First-principles data

Compound  Space group  Case  Method  Remark  Result  measured
C49 ZrSi2  -  neutral vacancy on the Zr sublattice (VZr), Si-rich environment, 30 atoms per supercell  GGA-PBEsol  -  E_f 1.6 eV  -
CsRb3O4  C2  -  RPBE  -  computed bandgap energy 1.8 eV  -
monoclinic GaInO3(100) surface  C2/m  12.7 Å thick film  r²SCAN  -  E_vac − E_VBM 6.9 eV  -
In2AsSb  P3m1  -  MS2  -  computed gap between the highest occupied and lowest unoccupied levels 0.000 eV  -
Mg5Se2Te3  C2/m  Hg substituting for Mg (site 3 of 3), 1 in 15  r²SCAN  -  energy of substitution 2.6 eV  -
Sc2AlN3  I4/mmm  substitutional Se on the N site (SeN) (next to 1 Al and 5 Sc), dopant: Se, 16.7%  vdW-DF-cx  -  computed largest energy gap near the Fermi level 1.625 eV; computed gap between the highest occupied and lowest unoccupied levels 0.000 eV  -
In12P6As3Bi2Sb  P1  -  r²SCAN  doubtful: it includes the strain energy of another functional's geometry  heat of formation -0.3 eV per atom  -
moncheite (PtTe2)  -  (10-10) face, 14.0 Å thick film  GGA-PBE  -  DOS within ~0.2 eV of E_F 0.388 states/eV per atom  -
B20 AlPt  -  substitutional Zn on the Al site (ZnAl), 1/16 substitution  PET-OMAD-S (machine-learned potential)  -  energy of substitution 1.0 eV  -
ordered Ge0.5Si0.5O2(100) surface  P-421m  8.7 Å thick film  GGA-PBE  -  EA 5.5 eV  -
InCu2ScO4  P-3m1  neutral In-on-Sc antisite defect (InSc), supercell size: 32 atoms, reference: pure elements  revPBE  doubtful: it includes the strain energy of another functional's geometry  E_f 5.7 eV  -
chalcopyrite AgInSe2  I-42d  (110) surface, 4.3 Å film  r²SCAN  -  EA 3.9 eV  -
Ti2Zr2HfN5  Cm  substitutional O on the N site (ON) (next to 1 Hf, 1 Ti and 4 Zr), 1/15 substitution  PBE+U  -  DOS within ~0.4 eV of E_F 0.372 states/eV per atom  -
LiC  Immm  (100) surface, 5.4 Å film  DFT-LDA  doubtful: it includes the strain energy of another functional's geometry  surface energy σ 0.6 J m-2  -
wurtzite CdTe(10-10) surface  -  11.9 Å thick film  DFT-LDA  -  computed direct gap E_g,dir 1.115 eV  CdTe (P63mc): band gap 1.47 eV (film, UV-Vis absorption)
FeSi-type BeAu(001) surface  -  7.0 Å thick film  GGA-PBE  doubtful: it includes the strain energy of another functional's geometry  surface energy σ 1.5 J m-2  -
GaIn3Te2Se2(100) surface  C2  12.2 Å thick film  r²SCAN  doubtful: the cells may differ in a second way, such as a distortion that only some of them made, so their differences needn't come from the stated change  E_vac − E_VBM 5.2 eV  -
Mo4SSe3Te4  P3m1  substitutional As on the Te site (AsTe) (site 4 of 4), 1/12 substitution  r²SCAN+rVV10  -  lattice parameter a 3.400 Å; c lattice constant 26.74 Å; avg. dopant–NN distance (3 neighbors) 2.541 Å; per-atom volume change ΔV/V_0 -1.388 %  -
tetragonal SrSi2(100) surface  -  6.6 Å thick film  optB88-vdW  -  surface energy σ 0.9 J m-2  -
Sn2SiGeO8  Pm  -  RPBE  doubtful: it includes the strain energy of another functional's geometry  SnSiO4–SnGeO4 mixing energy (Pmn21 endmembers as reference) 2.857 meV per atom  -
AlGaInAs3  Imm2  neutral vacancy on the As sublattice (VAs) (next to 2 Al and 2 In), supercell size: 30 atoms, reference: pure elements  GGA-PBE  -  E_f 2.8 eV  -
InNaF4(11-20) surface  R-3m  3.9 Å thick film  HSE06@PBE  -  EA 3.3 eV  -
Al2Rh  Fm-3m  substitutional Si on the Al site (SiAl), 1/16 substitution  r²SCAN  doubtful  energy of substitution 0.1 eV  -
AlGa2In2As5(11-20) surface  R3m  4.2 Å thick film  HSEsol  -  computed direct gap E_g,dir 2.364 eV  -
CdInAlO4  R3m  (11-20) surface, 6.7 Å film  GGA-PBE  -  E_vac − E_VBM 6.1 eV  -
AgRh  P4/mmm  -  GGA-PBEsol  -  DOS within ~0.4 eV of E_F 1.290 states/eV per atom; degree of spin polarisation around E_F -21.68 %; largest single-site spin moment (m_max) 0.572 Bohr magnetons; direction-averaged ω_p 6.476 eV; intraband plasma energy for polarisation parallel to the basal plane 6.970 eV; c-axis Drude plasma frequency 5.356 eV  -
ZnCdMg2S4(11-20) surface  P3m1  6.0 Å thick film  RPBE  doubtful: it includes the strain energy of another functional's geometry  surface energy σ 0.4 J m-2  -
NbTaSc2O8  P2  neutral vacancy on the O sublattice (VO) (site 3 of 4), 24-atom host supercell  r²SCANh  -  computed largest energy gap near the Fermi level 3.438 eV; computed gap between the highest occupied and lowest unoccupied levels 1.417 eV  -
Al2GaInN4(11-20) surface  P3m1  4.9 Å thick film  HSE06@PBE  -  E_vac − E_VBM 6.1 eV  -
β-SiC  -  -  GGA-PBEsol  -  mean atomic volume 10 Å³/atom  volume 10.35 Å³/atom (diffraction)
VHfS4  P2/m  two-dimensional structure, 2-layer  PBE+D3(BJ)  -  cleavage energy 0.5 J m-2  -
FeIn2S4  Fd-3m  -  MS2  doubtful: it includes the strain energy of another functional's geometry  heat of formation -0.5 eV per atom  -